DFT results

Bi₂Te₃ (R-3m, #166), two-dimensional crystal, 3 layers thick by vdW-DF-cx => CBM depth below vacuum 4.6 eV [experiment: Bi2Te3 (R-3m): electron affinity 5.2 eV]
cubic SrF₂ (Fm-3m, #225), Na_Sr defect, 1 out of 8 by r²SCAN => total spin moment m_s of the cell 1 Bohr magnetons, max. atomic spin moment m_s 0.096 Bohr magnetons
L12 Pd₃Au (Pm-3m, #221) by LDA (remark: doubtful) => mean carrier speed at the Fermi energy 2.563 10⁵ m/s
MgSnO₃ (Cm, #8) by GGA-PBEsol => formation energy per atom -2.1 eV/atom
In₃Ga₃PAs₅ (Pmm2, #25), V_In⁰ defect (next to 2 As and 2 P), 24-atom host supercell, chemical potentials taken from the elemental phases by rSCAN (remark: doubtful: it includes the strain energy of another functional's geometry) => defect formation enthalpy ΔH_f 3.9 eV
Ga5AlP6 (C222), C substituting for P (next to 4 Ga), 1 in 12 by PBEsol+D3(BJ) => calculated width of the largest electronic gap close to E_F 1.323 eV, calculated occupied-unoccupied gap 0.000 eV
B2 AuZn by GGA-PBE => lattice parameter along the a axis 3.186 Å [experiment: a = 3.152 Å (CsCl type (B2))]
Li₂Mo₆P₃Cl₃ (Pm, #6) by PBE+D3(BJ) => lattice parameter along the a axis 7.998 Å, b-axis lattice constant 4.383 Å, c-axis length 8.171 Å
ordered InAs₀.₇₅Sb₀.₂₅ (Cm, #8), V_In⁰ defect (site 5 of 6), simulation box of 32 atoms by r²SCAN => average outward displacement of the defect's nearest neighbors -0.367 Å, largest atomic shift in the host crystal 0.656 Å
Cd₂P₃I(001) slab (C2/c, #15), 3.7 Å thick film by revPBE => ionization energy 4.7 eV
MgZn4SSe4 (R3m), (11-20) surface, 8.0 Å film by vdW-DF-C09 => ionization energy 6.0 eV
Ga₃AlIn₂N₆(10-10) slab (P31m, #157), 9.9 Å thick film by PBE+D3(BJ) => CBM depth below vacuum 4.2 eV
Ir₂Se₃(010) slab (Pbcn, #60), 12.6 Å thick film by LAK (remark: doubtful: it includes the strain energy of another functional's geometry) => surface energy 0.9 J/m^2
Se (P3₁21, #152) by HSE => calculated width of the largest electronic gap close to E_F 1.123 eV, calculated occupied-unoccupied gap 1.123 eV [experiment: band gap 1.79 eV (hexagonal (grey, metallic), 300 K)]
3R-MoSe₂, ε_biaxial = -0.75%, strain plane (0001) by GGA-PBE => calculated width of the largest electronic gap close to E_F 0.775 eV, calculated occupied-unoccupied gap 0.775 eV [experiment: MoSe2 (R3m): optical gap 1.54 eV (nanostructure, 1 layer, photoluminescence)]
Ta₆GaGe (Pm-3, #200) by GGA-PBE => mean density of states in a window of roughly ±0.4 eV centred on E_F 1.072 states/eV per atom, mixing energy relative to Ta₃Ge and Ta₃Ga in the Pm-3n structure 1.627 meV per atom